With PBEsol, we obtain for FePtNi4 (space group #156) (-0.5% biaxial strain in the (0001) plane) a net magnetic moment of 0.88 μB/atom. Calculations on rock-salt TiN (space group Fm-3m) (-1.5% uniaxial strain along [001]) with PBEsol yield a density of 5.576 g/cm³, a mean distance to the nearest neighbour of 2.072 Å, a shortest distance from Ti to its first shell of neighbours of 2.072 Å, a longest distance from Ti to its first shell of neighbours of 2.109 Å and a mean transverse strain of 0.273 %. When unstrained TiN (Fm-3m) is measured, the density is 5.43 g/cm³ (theoretical (fully dense) value). Calculations on a sheet of NiO (-2.4% uniaxial strain in its plane, at right angles to a shortest lattice vector) with rigid-ion Morse (force field) yield an energy relative to the unstrained cell of -17.82 meV/atom and a uniaxial stress, positive in tension of 0.106 N/m. Calculations on Pb2GeSiO8 (space group #35) with PBEsol yield a longest distance from Ge to its first shell of neighbours of 1.983 Å. With PET-MAD-S 1.6 (machine-learned potential), we obtain for ThZn2 (space group P6/mmm) (+1.2% shear strain between [1-100] and [11-20]) (remark: without LO-TO splitting) a highest zone-center phonon frequency of 174 cm-1. Calculations on SnC7 (space group #215) with GFN1-xTB (tight binding) yield an elastic constant C44 of 232.8 GPa, a Poisson's ratio (Hill average) of 0.280, a Vickers hardness (empirical estimate) of 27.84 GPa, a longitudinal speed of sound in a polycrystal of 10.36 km/s, a transverse speed of sound in a polycrystal of 5.733 km/s and an elastic Debye temperature of 971.3 K. Calculations on VP2O7 (space group #4) (-2.4% biaxial strain in the (100) plane) with SevenNet-0 (machine-learned potential) yield a volume of 12.8 Å³/atom. Experimentally, unstrained VP2O7 (P21) has a volume of 12.38 Å³/atom (diffraction). With PBE+D3(BJ), we obtain for ZnSnN2 (space group #187) a density of 5.928 g/cm³, a mean distance to the nearest neighbour of 1.994 Å, a lattice constant a of 3.453 Å, a lattice constant c of 5.753 Å and a mean distance from the Sn site to its 3 nearest neighbours of 1.994 Å. With revPBE, we obtain for LiRhO2 (space group Fd-3m) a lowest optical phonon at the zone centre (negative if imaginary) of 166.0 cm⁻¹. With PBE, we obtain for a sheet of Bi2Sb2SeS3Te2 an ionization energy of 5.84 eV. With PBEsol, we obtain for BaMnWSiO6 (space group #216) a density of 6.673 g/cm³, a mean distance to the nearest neighbour of 2.118 Å, a lattice constant a of 7.926 Å and a mean distance from the Si site to its 12 nearest neighbours of 2.803 Å. Calculations on BiSbSeTe2 (space group #12) (-1.5% biaxial strain in the (100) plane) with PET-MAD-S 1.6+D3(BJ) (machine-learned potential) yield an energy relative to the unstrained cell of 2.645 meV/atom and a mean in-plane stress, positive in tension of -0.925 GPa. With PBEsol, we obtain for cinnabar (HgS) (space group #152) a volume of 22.9 Å³/atom. When it is measured, the volume is 23.55 Å³/atom (diffraction). With PET-OMat-S (machine-learned potential), we obtain for tetragonal WO3 (space group P4/ncc) (remark: doubtful) an energy relative to the P-421m structure of -0.30 meV/atom. With PBEsol, we obtain for a 2D form of ZrSnTe4 a density of states within about 0.2 eV of the Fermi level of 0.319 states/eV per atom. Calculations on Ir with PBE yield a density of states within about 0.2 eV of the Fermi level of 0.975 states/eV per atom, a mean Fermi velocity of 7.500 10⁵ m/s, a shear modulus (Hill average) of 222.8 GPa, a Young's modulus (Hill average) of 551.1 GPa, an elastic constant C11 of 587.9 GPa and an elastic constant C12 of 229.9 GPa. In the lab, Ir (Fm-3m) shows a shear modulus of 209 GPa (fcc), a Young's modulus of 530 GPa (fcc, 298 K, annealed), a C11 of 580 GPa (single crystal, 300 K) and a C12 of 249 GPa (fcc). Calculations on Cu2In2S3Se (space group #5) (+0.5% uniaxial strain along [010]) with PBEsol yield a lattice constant a of 12.45 Å, a lattice constant b of 5.580 Å, a lattice constant c of 5.536 Å, a density of 5.123 g/cm³, a mean distance to the nearest neighbour of 2.346 Å and a shortest distance from In to its first shell of neighbours of 2.493 Å. Calculations on Al8P2As3Sb3 (space group #156) (-1.2% uniaxial strain along [0001]) with r2SCAN yield a lattice constant a of 4.107 Å, a lattice constant c of 26.75 Å, a density of 3.687 g/cm³, a mean distance to the nearest neighbour of 2.470 Å, a shortest distance from Al to its first shell of neighbours of 2.364 Å and a longest distance from Al to its first shell of neighbours of 2.650 Å. Calculations on Mg2CdZnO4 (space group #123) (-1.5% biaxial strain in the (100) plane) with PBE yield a volume of 10.9 Å³/atom. Calculations on Ti3W3Ru7 (space group R3m) (-1.2% biaxial strain in the (0001) plane) with PBEsol yield a lattice constant a of 4.954 Å, a lattice constant c of 26.75 Å, a density of 12.29 g/cm³, a mean distance to the nearest neighbour of 2.569 Å, a shortest distance from W to its first shell of neighbours of 2.721 Å and a longest distance from W to its first shell of neighbours of 3.135 Å. With SevenNet-l3i5 (machine-learned potential), we obtain for Pd3NiGeSi3 (space group #6) (remark: without LO-TO splitting) a highest zone-center phonon frequency of 337 cm-1. With r2SCAN, we obtain for GeSi2 (space group #12) (-3% uniaxial strain along [100]) a hole mass (harmonic mean over directions) of 0.192 m_e. Calculations on Ga3Al2P2Sb3 (space group Imm2) with r2SCAN (remark: doubtful: it includes the strain energy of another functional's geometry) yield a formation energy of -0.32 eV/atom. Calculations on Na2GeO3 (space group #36) with HSE06@PBE yield a computed smallest direct gap of 5.076 eV. Calculations on a 2D form of Bi2Te2Se (+1.6% biaxial strain in its plane) with r2SCAN+D3(BJ) yield an ionization energy of 5.74 eV. Calculations on YScInN3 (space group #107) (+2% biaxial strain in the (100) plane, other dimensions held) with r2SCAN yield a mean distance to the nearest neighbour of 2.285 Å, a shortest distance from N to its first shell of neighbours of 2.243 Å and a longest distance from N to its first shell of neighbours of 2.645 Å. Calculations on WFe2 (space group P63/mmc) with PBE (remark: doubtful) yield a density of states within about 0.4 eV of the Fermi level of 1.128 states/eV per atom, a spin polarisation near the Fermi level of 8.05 % and a largest spin moment on one atom of 1.144 μB. With PBE, we obtain for LaLu2AlO6 (space group #156) a mean electron effective mass of 0.49 m_e. Calculations on Ruddlesden–Popper Sr4V3O10 (+1% biaxial strain in the (001) plane) with LDA yield a net magnetic moment of 0.03 μB/atom. With PBEsol, we obtain for ordered MnS0.5Se0.5 (space group #187) (at 5 GPa) a net magnetic moment of 0.00 μB/atom. Calculations on Mg2ZrTiO6 (space group #146) with LDA (remark: doubtful) yield a mean electron effective mass of 2.21 m_e. With rev-vdW-DF2, we obtain for Sn2SeTe3 (space group P3m1) a density of 6.325 g/cm³, a mean distance to the nearest neighbour of 2.980 Å, a lattice constant a of 4.078 Å, a lattice constant c of 12.75 Å and a mean distance from the Sn site to its 6 nearest neighbours of 3.074 Å.